First-principles data

DFT-PBEsol predicts that a magnesium atom occupying a silver lattice site (Mg$_{Ag}$) in Ag$_2$ZnSnO$_4$ [P$\bar{3}$m1] (25% Mg) has a cell length a of 3.237 Å, a lattice parameter c of 12.38 Å, a mean dopant-site bond length (CN = 2) of 1.963 Å and a relative change in volume per atom of 1.028 %. DFT-PBE predicts that a sulfur atom occupying an arsenic lattice site (S$_{As}$) (3-fold site) in a sheet of As$_2$Te$_3$ (arsenic(III) telluride) (25% S) has a cell length a of 4.165 Å, a b of 10.05 Å, a vertical distance between the top and bottom atoms of 6.136 Å, a mean dopant-site bond length (CN = 3) of 2.622 Å and a ΔA$_{atom}$/A$_{atom}$ of 1.622 %. DFT (r2SCAN) predicts that CsLuS$_2$ [R$\bar{3}$m] has a cell length a of 4.004 Å, a lattice parameter c of 24.12 Å, a density of 5.532 g/cm³, an average nearest-neighbour interatomic distance of 2.908 Å and a minimum interatomic distance of 2.722 Å. Experiment gives CsLuS2 (R-3m) a = 3.98, c = 23.91 Å. PBE+D3(BJ) predicts that TiVP$_2$S$_6$ [C2] (remark: doubtful) has a cell length a of 5.822 Å, a b of 10.09 Å, a lattice parameter c of 6.499 Å, a density of 3.219 g/cm³, an average nearest-neighbour interatomic distance of 2.137 Å and a lattice parameter β (conventional cell) of 107.4 degrees. DFT-PBE predicts that MgCd2ZnS2O2 [Amm2] has a cell length a of 3.811 Å, a b of 8.786 Å and a lattice parameter c of 9.359 Å. DFT-PBEsol predicts that ordered Sb$_2$Te$_{2.5}$Se$_{0.5}$ [P1] has a cell length a of 4.228 Å, a b of 7.324 Å and a lattice parameter c of 10.20 Å. DFT (r2SCAN) gives a niobium atom occupying a tantalum lattice site (Nb$_{Ta}$) (site 1 of 3) in TaVN$_2$ [P$\bar{6}$] (16.7% Nb) a cell length a of 5.069 Å, a lattice parameter c of 5.662 Å, a mean dopant-site bond length (CN = 6) of 2.166 Å and a relative change in volume per atom of -0.056 %. DFT-PBE gives CdZnSeTe [Pmm2] a cell length a of 4.339 Å, a b of 4.384 Å and a lattice parameter c of 6.219 Å. DFT (r2SCAN) predicts that ordered Hf$_{0.5}$Ti$_{0.5}$N [Pmmn] has a cell length a of 3.115 Å, a b of 4.395 Å and a lattice parameter c of 6.206 Å. DFT-PBE predicts that HfWN2 [P-6] has a cell length a of 5.253 Å, a lattice parameter c of 5.856 Å, a density of 13.89 g/cm³, an average nearest-neighbour interatomic distance of 2.101 Å and an average distance from W to its 3 nearest neighbors of 2.097 Å. DFT-PBE gives a (11-20) film of MoN (molybdenum mononitride) (about 7 Å thick) a cell length a of 2.852 Å, a b of 4.977 Å, an average nearest-neighbour interatomic distance of 2.122 Å and a vertical distance between the top and bottom atoms of 5.613 Å. DFT-PBEsol gives a gallium atom occupying a tin lattice site (Ga$_{Sn}$) in beta-tin monotelluride (1 in 16) a cell length a of 6.262 Å, a mean dopant-site bond length (CN = 6) of 3.104 Å and a relative change in volume per atom of -0.722 %. DFT-PBE gives RuNi [R$\bar{3}$m] a cell length a of 2.620 Å, a lattice parameter c of 12.62 Å, a density of 10.62 g/cm³, an average nearest-neighbour interatomic distance of 2.590 Å and a minimum interatomic distance of 2.590 Å. DFT-PBE gives rock-salt manganese monosulfide (remark: not the ground state) a cell length a of 5.107 Å, a density of 4.337 g/cm³, an average nearest-neighbour interatomic distance of 2.554 Å and a minimum interatomic distance of 2.554 Å. As measured, it has a = 5.223 Å (rock salt) and a density of 4 g/cm³ (α, cubic, 298 K). DFT (r2SCAN) predicts that a lead atom occupying a platinum lattice site (Pb$_{Pt}$) in PtNiSi$_2$ [P4mm] (12.5% Pb) has a cell length a of 3.333 Å, a lattice parameter c of 4.904 Å, a mean dopant-site bond length (CN = 10) of 2.801 Å and a relative change in volume per atom of 4.242 %. DFT-PBEsol predicts that a nickel atom occupying a chromium lattice site (Ni$_{Cr}$) in InCrO$_3$ [R3c] (1 in 8) has a cell length a of 5.253 Å, a lattice parameter c of 13.60 Å, a mean dopant-site bond length (CN = 6) of 2.060 Å and a relative change in volume per atom of -0.344 %. DFT-PBE gives NaCl-type tin(II) selenide a cell length a of 6.057 Å, a density of 5.907 g/cm³, an average nearest-neighbour interatomic distance of 3.029 Å and a minimum interatomic distance of 3.029 Å. As measured, it has a = 6.02 Å (cF8). As measured, SnSe (Pnma) has a density of 6.18 g/cm³ (theoretical (fully dense) density). DFT-PBE predicts that Se substituting for Cl (next to 1 Sc) in NaScCl4 [Pbcn] (1 in 16) has a cell length a of 6.337 Å, a b of 15.71 Å, a lattice parameter c of 6.452 Å, a mean separation between the doped site and its nearest neighbour (NN) of 2.612 Å and a relative change in volume per atom of 1.039 %. DFT (r2SCAN) predicts that a boron atom occupying a carbon lattice site (B$_{C}$) (site 4 of 5) in Al$_4$HfZrC$_5$ [R3m] (1 in 15) has a cell length a of 3.336 Å, a lattice parameter c of 41.25 Å, a mean dopant-site bond length (CN = 5) of 2.074 Å and a relative change in volume per atom of 1.379 %. DFT-PBEsol gives a bismuth atom occupying a germanium lattice site (Bi$_{Ge}$) (site 4 of 5) in ordered Si$_{0.5}$Ge$_{0.5}$ [Cm] (4% Bi) a cell length a of 13.07 Å, a b of 3.934 Å, a lattice parameter c of 9.631 Å, a mean dopant-site bond length (CN = 4) of 2.682 Å and a relative change in volume per atom of 1.246 %. DFT-PBEsol gives PbSnSSe [R3m] a cell length a of 4.185 Å, a lattice parameter c of 20.50 Å, a density of 7.000 g/cm³, an average nearest-neighbour interatomic distance of 2.923 Å and a minimum interatomic distance of 2.887 Å. DFT-PBEsol predicts that GaAl$_5$As$_4$Sb$_2$ [P1] has a cell length a of 4.130 Å, a b of 7.156 Å and a lattice parameter c of 10.91 Å. DFT-PBE predicts that aluminum at a substitutional site (Al$_{Si}$) in silicon-I (1 in 54) has a cell length a of 5.481 Å, a mean dopant-site bond length (CN = 4) of 2.429 Å and a relative change in volume per atom of 0.497 %. DFT-PBE gives an indium atom occupying a gallium lattice site (In$_{Ga}$) (site 1 of 4) in ordered Ga$_{0.8}$Al$_{0.2}$As [R3m] (1 in 12) a cell length a of 4.093 Å, a lattice parameter c of 50.11 Å, a mean dopant-site bond length (CN = 4) of 2.630 Å and a relative change in volume per atom of 1.371 %.